Computed values

aluminum (Al) (Fm-3m, cubic) | MS2 | volume 16.2 Å³/atom [experiment: volume 16.41 Å³/atom (diffraction)]
gadolinium gallium garnet (Gd3Ga5O12) (Ia-3d, cubic) | DFT (PBE) | volume 12.2 Å³/atom [experiment: volume 11.87 Å³/atom (diffraction)]